First-principles data

According to r2SCAN meta-GGA, TaAs in I41md (at 600 K) (remark: metallic, and in good metals electrons carry most of the heat; the lattice part leaves out scattering by electrons, so may be too high) has a κ_lat of 16 W/(m K), a phonon thermal conductivity of the isotopically pure crystal of 16 W/(m K), a lattice contribution to the thermal conductivity with 100 nm grains of 8.9 W/(m K), a thermal diffusivity due to phonons of 6.7 mm²/s, an isochoric heat capacity Cv of 2.34 MJ/(m³ K) and a Cv-weighted anharmonic phonon linewidth as % of frequency of 0.62.
According to r2SCAN meta-GGA, 6H-CSi in P6₃mc, hexagonal has a largest electro-optic tensor element rij of 0.28 pm/V, a maximum electro-optic figure of merit n³r of 4.75 pm/V and a highest n³r normalized by the relative permittivity in the field direction of 0.48 pm/V.
According to HSE06+SOC, CaAl2Si2-type BaMg2As2 in P-3m1 has an intrinsic Seebeck coefficient at 900 K with DOS scattering of -154 μV/K.
At the r2SCAN+SOC level, hole transport in Bi₂ClHoO₄ in P4/mmm, tetragonal shows a maximum power factor divided by relaxation time at 300 K with a Seebeck coefficient magnitude of at least 100 μV/K of 11 ×10¹⁰ W/(m K² s).
According to r2SCAN meta-GGA, CuF₆MgRh in P4₂nm, tetragonal (at a temperature of 300 K) has a frequency at 50% cumulative lattice thermal conductivity of 56 cm⁻¹ and a frequency at 90% cumulative lattice thermal conductivity of 131 cm⁻¹.
According to r2SCAN meta-GGA, BrCa₅O₁₂P₃ in P6₃/m, hexagonal has a high-frequency edge of the phonon DOS of 1141 cm⁻¹, an arithmetic mean of the phonon frequencies of 427 cm⁻¹, a first-moment Debye temperature of 818 K, a widest gap in the phonon density of states of 328 cm⁻¹, a vibrational zero-point energy of 79.3 meV atom⁻¹ and a cv at 298 K of 0.656 J/g·K.
According to HSE06+SOC, hole transport in B1 PSc has a peak τ-scaled power factor σS²/τ at 300 K of 0.038 ×10¹⁰ W/(m K² s), a peak τ-scaled power factor σS²/τ at 600 K of 0.21 ×10¹⁰ W/(m K² s) and a peak τ-scaled power factor σS²/τ at 900 K of 0.53 ×10¹⁰ W/(m K² s).
At the r2SCAN meta-GGA level, Al₆Ge₅ in R3̄c, rhombohedral (at a temperature of 300 K) shows a cubic anharmonic force as a percentage of the harmonic force at classical thermal displacements of 21, a four-phonon share of heat-carrying phonon scattering in per cent of 9 and a percent of lattice heat conduction due to interband phonon tunneling of 4.
According to HSE06+SOC, hole transport in Na₅O₆Re in C2/m, monoclinic (remark: The holes are so heavy that they may hop rather than move in bands, which the calculation assumes) has a peak τ-scaled power factor σS²/τ at 300 K of 12 ×10¹⁰ W/(m K² s), a peak τ-scaled power factor σS²/τ at 600 K of 12 ×10¹⁰ W/(m K² s) and a peak τ-scaled power factor σS²/τ at 900 K of 11 ×10¹⁰ W/(m K² s).
According to r2SCAN+SOC, conduction-band electrons in NbS₄Tl₃ in I4̄3m, cubic has a thermoelectric power at 600 K and a carrier density of 1e+18 cm⁻³ of -601 μV/K, a thermoelectric power at 600 K and a carrier density of 1e+19 cm⁻³ of -405 μV/K, a thermoelectric power at 600 K and a carrier density of 1e+20 cm⁻³ of -222 μV/K and a thermoelectric power at 600 K and a carrier density of 1e+21 cm⁻³ of -114 μV/K.
At the r2SCAN meta-GGA level, GaO in Imm2 shows a cv at 298 K of 0.452 J/g·K.
At the r2SCAN meta-GGA level, N₁₀Si₇Sr in Pc, monoclinic shows a calculated nonpolar reference bandgap of 4.40 eV.
At the r2SCAN+rVV10 level, 3R-Se₂Ta shows a root mean square atomic displacement (Ta, ∥ c, 298 K) of 0.093 angstrom, an rms displacement of Ta perpendicular to c at 298 K of 0.073 angstrom, a root mean square atomic displacement (Se, ∥ c, 298 K) of 0.090 angstrom and an rms displacement of Se perpendicular to c at 298 K of 0.082 angstrom.
According to r2SCAN meta-GGA, AsO₇P₂ in P1, triclinic (remark: signs depend on the cell's orientation) has a Pockels coefficient r32 of 1.22 pm/V, a Pockels coefficient r41 of -0.72 pm/V, a Pockels coefficient r63 of -0.68 pm/V, a Pockels coefficient r52 of -0.37 pm/V, a Pockels coefficient r22 of 0.34 pm/V and a Pockels coefficient r12 of 0.07 pm/V.
At the r2SCAN+U level, Fe₃O₈Sr₂Y in P4/mmm, tetragonal shows a cell volume per atom of 12.5 A^3/atom. Experimentally, it has a volume of 12.52 Å³/atom (diffraction).
According to r2SCAN meta-GGA, MgPtTeO6 in P-31c has a one-dimensional rms displacement of Mg atoms at 298 K of 0.079 angstrom, a one-dimensional rms displacement of Pt atoms at 298 K of 0.053 angstrom, a one-dimensional rms displacement of Te atoms at 298 K of 0.054 angstrom and a one-dimensional rms displacement of O atoms at 298 K of 0.072 angstrom.